Computed values

Q: What does vdW-DF2 give for a neutral O interstitial (O$_{i}$) in La$_2$Cl$_3$I$_3$ [Amm2, no. 38] (24-atom cell)?
A: The calculated widest gap near the Fermi level is 1.673 eV and the calculated gap between filled and empty levels is 1.673 eV.

Q: What does PBE give for Sb substituting for Ge in GeSi5 [P-1] (1 in 4)?
A: The calculated widest gap near the Fermi level is 0.438 eV and the calculated gap between filled and empty levels is 0.000 eV.

Task: estimate the GFN1-xTB (tight binding) result for a Cl-on-Se substitution (ClSe) (next to 1 Pt and 2 Zr) in a sheet of ZrPtS$_2$Se$_2$ (25% Cl) (remark: doubtful).
Answer: calculated widest gap near the Fermi level 0.221 eV

Task: estimate the PBE result for a Ca-on-Na substitution (CaNa) (site 2 of 2) in Na$_2$PS$_3$ [C2/m, no. 12] (1 in 12).
Answer: calculated widest gap near the Fermi level 2.246 eV and calculated gap between filled and empty levels 0.000 eV

Experiment gives ZrTiO4 (alloy, Pbcn) a band gap of 3.65 eV (diffuse reflectance at room temperature).
Q: What does WC give for zirconium titanate (ZrTiO$_4$) [P2$_1$, no. 4]?
A: The calculated widest gap near the Fermi level is 2.543 eV and the calculated gap between filled and empty levels is 2.543 eV.

Task: estimate the PBE result for PZT 50/50 (Pb$_2$ZrTiO$_6$) [I4mm, no. 107].
Answer: calculated widest gap near the Fermi level 2.103 eV and calculated gap between filled and empty levels 2.103 eV

Task: estimate the r2SCAN+rVV10 result for ZrCoBi [F-43m].
Answer: calculated widest gap near the Fermi level 1.119 eV and calculated gap between filled and empty levels 1.119 eV

Task: estimate the HSE06@PBE result for Ge$_5$SiN$_8$ [I$\bar{4}$, no. 82].
Answer: calculated widest gap near the Fermi level 3.727 eV and calculated gap between filled and empty levels 3.727 eV

Q: What does PBE+D3(BJ) give for Hf$_4$S$_7$Se [P3m1, no. 156]?
A: The calculated widest gap near the Fermi level is 0.736 eV and the calculated gap between filled and empty levels is 0.736 eV.

In experiments on Si3N4 (amorphous), the band gap is 5.0 eV (approximate value).
Q: What does HSE06 give for β-silicon nitride [P6$_3$/m, no. 176]?
A: The calculated widest gap near the Fermi level is 5.851 eV and the calculated gap between filled and empty levels is 5.851 eV.

When undoped AlP (zincblende, F-43m) is measured, the band gap is 2.45 eV (298 K, indirect).
Q: What does rSCAN give for a Se-on-P substitution (SeP) in cubic aluminum phosphide (1 in 27)?
A: The calculated widest gap near the Fermi level is 1.932 eV and the calculated gap between filled and empty levels is 0.000 eV.

Task: estimate the PBE result for WCrSe$_4$ [P$\bar{6}$m2, no. 187].
Answer: calculated widest gap near the Fermi level 0.328 eV and calculated gap between filled and empty levels 0.328 eV

Experiment gives GeO2 (P3221) a band gap of 6.6 eV (hexagonal, quartz type).
Task: estimate the HSE06@PBE result for quartz-type germania.
Answer: calculated widest gap near the Fermi level 5.312 eV and calculated gap between filled and empty levels 5.312 eV

Experiment gives MgZnO2 (alloy, P63mc) a band gap of 4.5 eV (film).
Q: What does HSE06@PBE give for MgZnO$_2$ [C2/m, no. 12]?
A: The calculated widest gap near the Fermi level is 4.039 eV and the calculated gap between filled and empty levels is 4.039 eV.

Task: estimate the r2SCAN result for S substituting for Te (next to 2 Bi and 1 Sb) in Sc2BiSbSe4Te2 [P1] (1 in 6).
Answer: calculated widest gap near the Fermi level 0.712 eV and calculated gap between filled and empty levels 0.712 eV

Task: estimate the PBE result for a sheet of PtS2.
Answer: calculated widest gap near the Fermi level 1.781 eV and calculated gap between filled and empty levels 1.781 eV